Calculated properties

Compound & Symmetry & Case & Method & Remark & Calculated band gap [eV] & experimental value \\
\hline
Nb$_6$PtW(100) slab & I4/mmm, #139 & 6.9 Å film & HSE06 hybrid DFT & - & 0.00 & - \\
ZrTa2WC4 & R3m & (11-20) surface, 6.3 Å film & r2SCAN meta-GGA & - & 0.00 & - \\
RuTi$_2$W & P4/mmm, #123 & - & r2SCAN meta-GGA & - & 0.00 & - \\
scheelite LaNbO$_4$(101) slab & - & 14.6 Å film & HSE12s & - & 5.61 & bulk LaNbO4 (monoclinic fergusonite, C2/c): band gap = 4.35 eV (powder, UV-vis diffuse reflectance) \\
AlInN$_4$Sc$_2$(110) slab & P4mm, #99 & 4.5 Å film & r2SCAN meta-GGA & - & 1.78 & - \\
N$_2$OZr$_6$ & Pnnm, #58 & - & HISS & - & 0.00 & - \\
ordered InCl$_{0.6}$I$_{0.4}$(100) slab & C2/m, #12 & 12.7 Å film & HSE03 & - & 2.36 & - \\
Al$_2$O$_6$Sr$_3$ & I4/mmm, #139 & - & sX-LDA & - & 3.44 & Al2O6Sr3 (Pa-3): band gap = 6.3 eV \\
CeCu2Si2 & - & (100) film, about 8 Å thick & HSE06 hybrid DFT & - & 0.00 & - \\
Li$_4$O$_4$Sn & Cmcm, #63 & - & mBEEF & - & 3.36 & - \\
AlCuIrTi(110) slab & F$\bar{4}$3m, #216 & 8.5 Å film & r2SCAN meta-GGA & - & 0.00 & - \\
Al$_2$LaY$_4$ & - & (11$\bar{2}$0)-oriented film, about 8 Å thick (on the ordered crystal's own axes), with Cd for the outermost Al & r2SCAN meta-GGA & - & 0.00 & - \\
Al$_6$La$_2$Zn$_3$ & P$\bar{6}$2m, #189 & - & HSE06 hybrid DFT & - & 0.00 & - \\
GaIn$_2$N$_4$Sc & Cm, #8 & - & DFT (PBEsol) & - & 1.08 & - \\
AsCdCs$_2$H & P2$_1$/m, #11 & - & TASK & - & 2.71 & - \\
Al$_2$Ga$_2$NP$_3$(11$\bar{2}$0) slab & P3m1, #156 & 3.7 Å film & HSE12 & - & 3.43 & - \\
Br$_4$CaTl$_2$(100) slab & C2/m, #12 & 12.2 Å film & HISS & - & 4.63 & - \\
As$_2$PSc$_4$Se & P4/mmm, #123 & - & HSEsol & - & 0.00 & - \\
AlCa$_6$Zn(100) slab & I4/mmm, #139 & 5.3 Å film & r2SCAN+rVV10 & - & 0.00 & - \\
Cd5SSeTe3 & R3m & - & SCAN+rVV10 & - & 0.40 & - \\
Ta5W4Mo & P4/mmm & (101) surface, 12.6 Å film & HSE06 hybrid DFT & - & 0.00 & - \\
MoWCoNi2Si4 & Cm & - & r2SCAN meta-GGA & - & 0.00 & - \\
Se$_3$Sn$_2$(0001) slab & R$\bar{3}$c, #167 & 6.5 Å film & HSE06 hybrid DFT & - & 1.13 & - \\
BrCl$_5$Cs$_2$Ge & I4mm, #107 & - & HISS & - & 3.78 & - \\
Ag$_6$Au$_3$In$_2$ & - & (001)-oriented film, about 10 Å thick (on the ordered crystal's own axes) & HSE06 hybrid DFT & - & 0.00 & - \\
InSiTe$_3$ & P$\bar{3}$1m, #162 & 2D form, 1 layer & evGW0@r2SCAN & - & 2.08 & - \\
Cl$_6$NaTc & R$\bar{3}$m, #166 & - & r2SCAN meta-GGA & - & 0.00 & - \\
Sr4In2Ga & - & (10-11) film, about 14 Å thick (on the ordered crystal's own axes) & optB88-vdW & - & 0.00 & - \\
Cu$_2$Ge$_3$O$_8$ & C2/m, #12 & - & HSE06 hybrid DFT & not the ground state & 3.53 & - \\
alpha-O$_2$Te(101) slab & - & 4.1 Å film & HSE06 hybrid DFT & - & 3.20 & bulk O2Te (α, P41212): optical gap = 3.75 eV \\
Cd2HgSSe2 & I-4m2 & (100) surface, 6.4 Å film & HSE06 hybrid DFT & - & 1.97 & - \\
Al$_5$Co$_2$Ti & P2/m, #10 & - & HISS & - & 0.00 & - \\